Ho2Au5F21 (P-1): theory against experiment

### Volume
| source | value | notes |
|---|---|---|
| r2SCAN | 14.78 Å³/atom | calculated |
| expt. | 15.14 Å³/atom | diffraction |